DFT results

Compound, Space group, Case, Functional, Remark, Result, expt.
hexagonal Ti₅Ta, "P6̄2m, hexagonal", -, HSE06 hybrid DFT, -, K_0 138 GPa, -
trigonal Ni₂Pd₄Au₃In₃, "P3m1, trigonal", -, PET-OMat-S (machine-learned potential), without LO-TO splitting, highest optical phonon frequency at Γ 191 1/cm, -
orthorhombic FeBi₂O₆, "Pnnm, orthorhombic", -, r2SCAN meta-GGA, -, mean atomic volume 14.4 Å^3/atom, -
tetragonal Sc₂MnAgC, "P4/mmm, tetragonal", -, revTPSS, -, E_f -0.37 eV per atom, -
orthorhombic C₂Si₃, "Imma, orthorhombic", P = 3 GPa, GFN1-xTB (tight binding), doubtful: it relaxed to a cell whose proportions differ from the given one's by over 8%, mean atomic volume 13.3 Å^3/atom, -
monoclinic FeIr₃Pd₃, "Cm, monoclinic", -, DFT (PBEsol), not the ground state, magnetization M 0.48 μ_B/atom, -
cubic cesium silver bismuth chloride, -, "(001)-plane biaxial strain: -2.25%, cell clamped out of plane", GLLB-SC, -, conduction-band effective mass 0.37 mₑ, -
fcc titanium, -, -, GFN1-xTB (tight binding), -, polycrystalline longitudinal sound velocity 7.366 km s⁻¹; aggregate shear-wave velocity V_S 3.769 km s⁻¹; Debye temperature Θ_D from the average sound velocity 476.7 K, "Ti (P63/mmc): transverse speed of sound 3.125 km/s (polycrystal, 295 K); Ti (hexagonal, P63/mmc): Debye temperature 426 K (approximate); Ti (phase not stated): longitudinal speed of sound 6070 m/s, or 6.07 km/s (polycrystal, 293 K, isotropic, unbounded solid)"